Simulation summary

Crystal  Symmetry  System  Theory  Result  expt.
MoSi2C3  P3m1  -  DFT-PBEsol  lattice parameter a 3.092 Å; lattice parameter c 16.03 Å; mass per unit volume 4.708 g/cc; mean nearest-neighbour distance 1.913 Å  -
ordered GaSb0.75As0.25  Pmm2  -  SevenNet-l3i5 (machine-learned potential)  volume per atom 27.9 A^3/atom  -
PrOCl  P4/nmm  -1.5% (001) biaxial strain  DFT (LDA)  lattice parameter a 3.858 Å; lattice parameter c 6.793 Å; mass per unit volume 6.318 g/cc; mean nearest-neighbour distance 2.527 Å; shortest O–neighbor distance in the first coordination shell 2.281 Å; longest O–neighbour distance in the first coordination sphere 2.281 Å  unstrained PrOCl (PbFCl type, P4/nmm): a = 4.04, c = 6.79 Å
CsMnI3  P63/mmc  +1% biaxial strain in the (0001) plane  DFT-r2SCAN  maximum spin magnetic moment on a single atom 4.463 μ_B; strain energy per atom 0.808 meV per atom; mean biaxial stress (tension positive) 0.284 GPa  unstrained CsMnI3 (P63/mmc): ordered moment = 3.7 μB (powder, for Mn, neutron diffraction)
PdPtSbCd  P3m1  -  DFT-PBEsol  electronic density of states near the Fermi level (within about 0.2 eV) 0.455 states/eV per atom; ⟨vF⟩ 7.959 10⁵ m/s  -
MgPbO3  R3c  -  DFT-PBEsol  calculated lowest direct band-gap energy E_dir 1.041 eV  -
ZrTiS4  P-4m2  at 8 GPa  DFT (LDA)  lattice parameter a 4.160 Å; lattice parameter c 5.984 Å; mass per unit volume 4.286 g/cc; mean nearest-neighbour distance 2.426 Å; shortest Ti–neighbor distance in the first coordination shell 2.387 Å; longest Ti–neighbour distance in the first coordination sphere 2.387 Å  -
Ta5Pt3Si8  Pm  -  DFT-r2SCAN  first-shell ⟨d⟩ at the Ta site 2.876 Å  -
TaCu  R-3m  -  DFT-PBEsol  volume per atom 15.1 A^3/atom  -
Ru3SnC  Pm-3m  -  optB86b-vdW  electronic density of states near the Fermi level (within about 0.2 eV) 0.326 states/eV per atom  -
ordered AlAs0.5Sb0.5  Pmn21  -  DFT (LDA)  lowest optical phonon frequency at Γ (imaginary shown as negative) 62.24 cm^-1  -
B2CS  P3m1  -  DFT-PBEsol  conduction-band effective mass 0.96 m_e  -